We ran MACE-MPA-0 (a learned potential that was trained on PBE), at its own relaxed structure and not DFT's on β-manganese monoboride and found that its volume is 8 Å³ per atom. Measurements on it find a volume of 8.58 Å³/atom (diffraction).

We ran r²SCAN+rVV10 on NaB₁₅ in Imma and found that its energy of formation is -0.1 eV per atom.

We ran revPBE+D3 on Fe₂BP₃O₁₂ in P6₃/m (remark: D3 may have made this false; in its own antiferromagnetic order) and found that its net moment is 0.0 μB per atom.

We ran BEEF-vdW on In(OH)₃ (indium hydroxide) in R3̄ and found that its volume is 10 Å³ per atom.

We ran AM05 on ε-iron monosilicide in P2₁3 (remark: without LO-TO splitting) and found that its top optical phonon is 484 cm⁻¹. In the lab, it shows a highest zone-centre phonon of 436 cm⁻¹ (cubic B20, Raman scattering).

We ran LAK on IrSe2 in Pnma and found that its lattice constant a is 21.389 Å, its lattice constant b is 3.807 Å and its lattice constant c is 6.059 Å. Measurements on it find a = 20.94, b = 3.74, c = 5.93 Å (diffraction, on the paper's own axes).

We ran PBE+D3 on CuTm₂BaO₅ in Pnma (remark: 4f levels left out) and found that its calculated band gap is 0.8 eV.

We ran PET-OMat, Reuss's bound at 300 K, on a structure that the potential relaxed and DFT didn't on LaPO₄ (lanthanum phosphate) in P2₁/c and found that its bulk modulus is 94 GPa. In the lab, LaPO4 (P21/c) shows a bulk modulus of 117 GPa (polycrystal).

When Rh₂Lu Laves phase is calculated with rVV10, the net moment is 0.0 μB per atom.

When YAlO₃ (yttrium orthoaluminate) in Pnma is calculated with DFT (r2SCAN), the elastic constant C44 is 148 GPa and the elastic constant C66 is 171 GPa.

When WOCl4 in I4 is calculated with DFT-PBEsol, the volume is 25 Å³ per atom. When it is measured, the volume is 23.94 Å³/atom (diffraction).

When InPS₄ in I4̄ is calculated with DFT (r2SCAN), the volume is 25 Å³ per atom. Measurements on it find a volume of 23.87 Å³/atom (diffraction).

We ran RPBE on CaF2 in Fm-3m and found that its longitudinal speed of sound is 6.12 km/s, its transverse speed of sound is 3.33 km/s and its Debye temperature is 444 K. In the lab, CaF2 (Fm-3m) shows a longitudinal speed of sound of 6.68 km/s (fluorite), a transverse speed of sound of 3.659 km/s (fluorite, 298 K, Hill average of single-crystal constants, pulse ultrasonic) and a Debye temperature of 475 K (calorimetric).

We ran OFR2 on 3C-aluminum nitride and found that its volume is 10 Å³ per atom. When AlN (P63mc) is measured, the volume is 10.43 Å³/atom (diffraction).

When Al₄W in Cm is calculated with MS2, the volume is 16 Å³ per atom.

We ran optB88-vdW on Ba2In2Se5 in Pbca and found that its volume is 31 Å³ per atom. In experiments on it, the volume is 30.57 Å³/atom (diffraction).

When NaMnF3 in Pnma is calculated with DFT (r2SCAN), the calculated band gap is 3.2 eV.

We ran r²SCAN+D4 on Mn2Al3Si3O11(OH)3 in P21/m and found that its energy of formation is -2.7 eV per atom.

When Co₃Lu in R3̄m is calculated with r²SCAN+D3, the spin moment of Lu is 0.24 μB and the spin moment of Co is 1.83 μB.

When ZnBa₃Sb₂O₉ in P6₃/mmc is calculated with r²SCAN+rVV10, the lattice constant a is 5.839 Å and the lattice constant c is 14.434 Å. In experiments on it, a = 5.854, c = 14.45 Å (diffraction).

When titanite-type CaSi₂O₅ in C2/c is calculated with BLYP, the isotropic shear modulus is 78.6 GPa, the isotropic Young's modulus is 202 GPa, the isotropic Poisson's ratio is 0.284, the elastic constant C11 is 226 GPa, the elastic constant C12 is 82.2 GPa and the elastic constant C13 is 80.8 GPa.

We ran DFT (r2SCAN) on Cs2AgInCl6 double perovskite in Fm-3m and found that its cohesive energy is 3.11 eV per atom.

When half-Heusler TiNiSn in F-43m is calculated with rVV10, the isotropic shear modulus is 65.3 GPa, the isotropic Young's modulus is 167 GPa, the isotropic Poisson's ratio is 0.275, the elastic constant C11 is 213 GPa, the elastic constant C12 is 78.2 GPa and the elastic constant C13 is 78.2 GPa. In the lab, TiNiSn (F-43m) shows a shear modulus of 67.5 GPa (half-Heusler, isotropic polycrystal, printed as c44, RUS), a Young's modulus of 171.6 GPa (half-Heusler, polycrystal, RUS) and a Poisson's ratio of 0.271 (half-Heusler, polycrystal, hot-pressed).

We ran r²SCAN+rVV10 on zinc-blende ZnS and found that its calculated band gap is 2.7 eV. When it is measured, the band gap is 3.54 eV (sphalerite, 298 K).